Calculated properties

With rVV10, we obtain for CCl$_2$F$_3$I in Cmce, no. 64 (-2.4% uniaxial strain along [001]) an electron band mass of 1.17 m_0. With r2SCAN meta-GGA, we obtain for CdMoF$_6$ in R$\bar{3}$, no. 148 a calculated energy gap of 0.6 eV. Calculations on CrRuFeGa in F$\bar{4}$3m, no. 216 (on the lattice of CrRuFeAl) with LAK yield an electronic DOS in a window of about ±0.2 eV centered on the Fermi energy of 0.883 states/eV per atom, an average v$_F$ of 2.429 10⁵ m/s, a spin polarization near the Fermi level of -13.96 % and a maximum atom-resolved spin moment of 2.840 μB. Measurements on unstrained CaMoO4 (tetragonal scheelite, I41/a) find a band gap of 3.79 eV (powder, UV-vis diffuse reflectance). With HSE06@PBE, we obtain for scheelite-type CaMoO$_4$ (-2% biaxial strain in the (001) plane) a calculated direct band gap of 5.225 eV. With DFT-LDA, we obtain for Hf$_2$TaSe$_4$Te$_2$ in C2/m, no. 12 (+2.25% shear strain between [010] and [001]) a calculated energy gap of 0.0 eV. With r2SCAN meta-GGA, we obtain for In$_6$P$_4$AsSb in P3m1, no. 156 (-3% biaxial strain in the (0001) plane) an average volume per atom of 26 Å³/atom. Calculations on Fe$_4$PtPdNi$_2$ in Cmmm, no. 65 (at 2.5 GPa) with DFT (PBEsol) yield an average volume per atom of 12 Å³/atom. With PET-OMAD-S (machine-learned potential), we obtain for AgHg$_2$ScSe$_2$S$_2$ in P1, no. 1 a lowest Γ-point phonon frequency excluding acoustic modes (imaginary reported as negative) of 15.25 cm-1. Calculations on Rb2CsYF6 in Fm-3m with HSE06 hybrid DFT yield a strong-absorption onset (α = 10 μm⁻¹) of 9.294 eV, a R at 589 nm of 2.652 %, a real refractive index (589 nm) of 1.389, a k at 589 nm of 0.000, a real refractive index (193 nm) of 1.470 and a k at 193 nm of 0.000. With B1WC, we obtain for BaAsP$_2$ in P$\bar{1}$, no. 2 a calculated energy gap of 1.2 eV. Calculations on TlNO$_2$ in P3$_1$21, no. 152 (+2.4% biaxial strain in the (0001) plane) with RS-DDH yield a calculated energy gap of 4.0 eV. Calculations on Ba$_2$LuBiO$_6$ in R$\bar{3}$, no. 148 with DFT-LDA (remark: doubtful: it includes the strain energy of another functional's geometry) yield a ΔH$_f$ of -2.8 eV per atom. With r2SCAN meta-GGA, we obtain for Sc$_4$AlSiNO$_8$ in P2$_1$/c, no. 14 (remark: doubtful) an electron band mass of 6.00 m_0. Calculations on CsMg$_3$ZnBiAs$_2$ in Pmm2, no. 25 with TPSS yield a hole conductivity effective mass (directional harmonic mean) of 0.261 m_0. With r2SCAN meta-GGA, we obtain for Fe$_2$Si$_8$As$_3$P$_5$ in P1, no. 1 (P1 order with 42% unlike pairs) an average volume per atom of 17 Å³/atom. Calculations on Pt2Au3 in R-3m (at 2 GPa) with r2SCAN meta-GGA yield an average volume per atom of 16 Å³/atom. Calculations on Sc$_3$SbTe$_2$ in C2/m, no. 12 (Immm order) with DFT (PBEsol) yield an electronic DOS in a window of about ±0.4 eV centered on the Fermi energy of 0.607 states/eV per atom. Calculations on FePdSb in P4/nmm, no. 129 with rVV10 yield an electronic DOS in a window of about ±0.2 eV centered on the Fermi energy of 0.834 states/eV per atom, a spin polarization near the Fermi level of -34.60 %, a polycrystalline shear modulus in the Voigt-Reuss-Hill approximation of 24.81 GPa, a VRH Young's modulus of 68.85 GPa, an elastic modulus C$_{11}$ of 134.1 GPa and an elastic modulus C$_{12}$ of 105.1 GPa. Calculations on In$_3$PAs$_2$ in Imm2, no. 44 (+0.8% biaxial strain in the (001) plane) with r2SCAN meta-GGA yield a strain energy of 0.887 meV per atom and a mean in-plane stress (negative in compression) of 0.657 GPa. With DFT (PBEsol), we obtain for Fe$_2$Ni$_3$Cu in P4/mmm, no. 123 (+0.75% biaxial strain in the (110) plane) a relative change in the (110) interplanar spacing of -0.985 %. Calculations on TiV$_2$NiSi$_2$ in R$\bar{3}$m, no. 166 (-4.5% biaxial strain in the (0001) plane) with rev-vdW-DF2 (remark: doubtful: the average over energy may be far from the value at the Fermi level itself, and can even change the other way) yield an electronic DOS in a window of about ±0.2 eV centered on the Fermi energy of 1.022 states/eV per atom. With r2SCAN meta-GGA, we obtain for Pd$_2$AgCu$_3$ in I4/mmm, no. 139 a ΔH$_f$ of -0.1 eV per atom. Calculations on FePd$_2$Ga in P4/mmm, no. 123 with DFT (PBEsol) (remark: doubtful) yield an E$_{MAE}$ (easy axis > 0) of 0.158 meV per atom and a volumetric magnetocrystalline anisotropy K$_{mc}$ (positive for easy axis, negative for easy plane) of 1.835 MJ/m³. Calculations on NCl in P-1 with optPBE-vdW yield a calculated energy gap of 2.7 eV. In the lab, Li3NbO4 (C2/m) shows a volume of 9.48 Å³/atom (300 K, diffraction). Calculations on Li$_3$NbO$_4$ in I$\bar{4}$2m, no. 121 with DFT (PBEsol) yield an average volume per atom of 11 Å³/atom. With r2SCAN meta-GGA, we obtain for Ga$_2$Al$_2$PAs$_3$ in P3m1, no. 156 a ΔH$_f$ of -0.6 eV per atom. Calculations on C$_{17}$H$_{22}$B$_{10}$ in P$\bar{1}$, no. 2 with DD-RSH-CAM yield a calculated energy gap of 3.8 eV. Calculations on Eu$_2$PtCuAl$_4$ in Amm2, no. 38 with DFT (PBEsol) yield a ΔH$_f$ of -0.6 eV per atom. When unstrained AgAlSe2 (I-42d) is measured, the volume is 23.83 Å³/atom (diffraction). Calculations on AgAlSe$_2$ in P$\bar{4}$m2, no. 115 (+1.5% biaxial strain in the (001) plane) with r2SCAN+D3(BJ) yield an average volume per atom of 25 Å³/atom. Measurements on unstrained ZnO (P63mc) find an electron mass of 0.24 m_e (298 K). Calculations on wurtzite ZnO in P63mc (-2.4% biaxial strain in the (10-10) plane) with DFT (PBEsol) yield an electron band mass of 0.14 m_0. Calculations on BaSr2Ca3 in P4/mmm (+2% biaxial strain in the (100) plane) with HSE06 hybrid DFT yield an electronic DOS in a window of about ±0.2 eV centered on the Fermi energy of 1.216 states/eV per atom, a strain energy of 0.611 meV per atom and a mean in-plane stress (negative in compression) of 0.006 GPa. With PET-OMat-S (machine-learned potential), we obtain for Ba$_2$CoAuN$_2$ in Pmmm, no. 47 a Debye temperature from elastic constants of 252.8 K.